{"compound": "MnAu5", "space_group": "Cmmm", "method": "HSE06", "formation energy [eV/atom]": -0.18}
{"compound": "As2In5Sb3", "space_group": "C2, #5", "method": "PET-OMAD-S (machine-learned potential)", "remark": "without LO-TO splitting", "highest zone-center phonon frequency [cm-1]": 209}
{"compound": "CHfN2V2", "space_group": "I4mm, #107", "method": "PBEsol", "density of states within about 0.2 eV of the Fermi level [states/eV per atom]": 0.583, "shear modulus (Hill average) [GPa]": 169.3, "Young's modulus (Hill average) [GPa]": 423.8, "elastic constant C11 [GPa]": 560.1, "elastic constant C12 [GPa]": 243.1, "elastic constant C13 [GPa]": 129.6}
{"compound": "CdSe6Zn5", "space_group": "R3m, #160", "method": "r2SCAN", "remark": "without LO-TO splitting", "highest zone-center phonon frequency [cm-1]": 242}
{"compound": "In3Ga", "space_group": "Pm-3m", "method": "LDA", "bulk modulus [GPa]": 54}
{"compound": "CsRbLi2Cl4", "space_group": "Amm2", "method": "PBEsol", "formation energy [eV/atom]": -1.95}
{"compound": "TiGaSi", "space_group": "Cmcm", "method": "HSE06", "density of states within about 0.2 eV of the Fermi level [states/eV per atom]": 0.341, "shear modulus (Hill average) [GPa]": 96.48, "Young's modulus (Hill average) [GPa]": 232.3, "Poisson's ratio (Hill average)": 0.204, "longitudinal speed of sound in a polycrystal [km/s]": 6.910, "transverse speed of sound in a polycrystal [km/s]": 4.215}
{"compound": "LaHCl2", "space_group": "P63/mmc", "method": "optB88-vdW", "remark": "without LO-TO splitting", "highest zone-center phonon frequency [cm-1]": 1085}
{"compound": "CHf2N2V2", "space_group": "Imm2, #44", "method": "PET-OMat-S (machine-learned potential)", "remark": "without LO-TO splitting", "highest zone-center phonon frequency [cm-1]": 665}
{"compound": "indium germanate (In2Ge2O7)", "space_group": "C2/m, #12", "system": "external pressure of 12 GPa", "method": "r2SCAN", "volume [Å³/atom]": 12.0, "observed": "In2Ge2O7 (C2/m) at ambient pressure: volume = 12.54 Å³/atom (diffraction)"}
{"compound": "InTe", "space_group": "Fm-3m", "system": "-1.2% biaxial strain in the (111) plane", "method": "r2SCAN", "density of states within about 0.2 eV of the Fermi level [states/eV per atom]": 0.470, "mean Fermi velocity [10⁵ m/s]": 9.618, "energy relative to the unstrained cell [meV/atom]": 1.832, "mean in-plane stress, positive in tension [GPa]": -0.810}
{"compound": "Ti2Ru5Ir", "space_group": "Amm2", "method": "PBEsol", "bulk modulus [GPa]": 281}